formula; symmetry; case; theory; remark; mean atomic volume [Å3/atom]; measured
rock-salt tantalum monocarbide; -; -3% (001) biaxial strain; r2SCAN+rVV10; -; 10.5; unstrained TaC (Fm-3m): volume = 11.04 Å³/atom (diffraction)
EuMn6Ge5Si; Cmcm; -; PBE+U; -; 14.6; -
CoCu; P2/m; -; SevenNet-l3i5 (machine-learned potential); -; 11.4; -
NbS2Cl2; C2/m, no. 12; uniaxially strained by -1.6% along [100]; r2SCAN+D3(BJ); -; 21.3; unstrained NbS2Cl2 (C2/m): volume = 21.75 Å³/atom (diffraction)
YScSi2O7; C2, no. 5; -2% (001) biaxial strain; DFT (PBE); -; 12.2; -
Co9Ag2Cu; Pm; -; DFT (PBEsol); -; 11.6; -
Hf2Nb2Mo2C5; Cm, no. 8; +1.6% (001) biaxial strain; DFT (r2SCAN); -; 12.5; -
NaMnP; P4/nmm, no. 129; -; SevenNet-0 (machine-learned potential); -; 17.1; -
ordered Zr0.5Ti0.5O2; R-3m, no. 166; 1.5 GPa; DFT (PBEsol); -; 9.9; -
RuCuAl4; P4/mmm; -; DFT (PBE); -; 17.1; -
Mn3Ga; P2_1/m, no. 11; -; SevenNet-l3i5 (machine-learned potential); doubtful; 12.0; -
In5P4As; I-4; at 6 GPa; PBE+D3; -; 24.4; -